First-principles data

Calculations on tetrataenite (NiFe) (at 6 GPa) with r²SCAN yield a magnetic moment of 1.69 μB/atom. In experiments on Fe0.5Ni0.5 (alloy, Fm-3m) at ambient pressure, the saturation moment per atom is 1.69 μB (experimental value quoted from Swartzendruber et al.). With r²SCAN, we obtain for Sr4V2O9 (P6_3/m) a magnetic moment of 0.00 μB/atom. Calculations on dysprosium oxide telluride (Dy2O2Te) (I4/mmm) (+0.75% biaxial strain in the (001) plane) with PBE yield a magnetic moment of 1.98 μB/atom. With PBEsol, we obtain for FeNiB2 (Amm2) (+1% biaxial strain in the (001) plane, other dimensions held) a magnetic moment of 0.24 μB/atom. With PBEsol, we obtain for FeCo2 (R3m) (+3% biaxial strain in the (10-10) plane, other dimensions held) (remark: doubtful) a magnetic moment of 1.97 μB/atom. Calculations on Fe3MnPtNi (P3m1) with LDA yield a magnetic moment of 1.56 μB/atom. Calculations on Rb2DyCuCl6 (Fm-3m) with r²SCAN yield a magnetic moment of 0.50 μB/atom. Calculations on NiMn (P4/mmm) (-0.75% uniaxial strain along [001]) with r²SCAN yield a magnetic moment of 0.00 μB/atom. With PBEsol+U, we obtain for caesium nickel chloride (CsNiCl3) (P6_3/mmc) (+2.4% uniaxial strain along [0001], other dimensions held) a magnetic moment of 0.40 μB/atom. Calculations on MnBi2P2I2 (R-3m) with rev-vdW-DF2 yield a magnetic moment of 0.71 μB/atom. Calculations on Ti2CrN3 (P-3m1) with r²SCAN yield a magnetic moment of 0.43 μB/atom. With WC, we obtain for Pb2ZrRuO6 (C2/m) a magnetic moment of 0.20 μB/atom. With PBEsol, we obtain for EuYRu4Al6 (P6/mmm) (+1.5% shear strain between [1-100] and [0001]) a magnetic moment of 0.60 μB/atom. Calculations on KFeZr2O6 (Amm2) with r²SCAN (remark: not the ground state) yield a magnetic moment of 0.50 μB/atom. Calculations on MoSn2Se6 (C2/m) with rVV10 (remark: not the ground state) yield a magnetic moment of 0.09 μB/atom. With r²SCAN, we obtain for Rh3Co7 (P3m1) a magnetic moment of 1.50 μB/atom.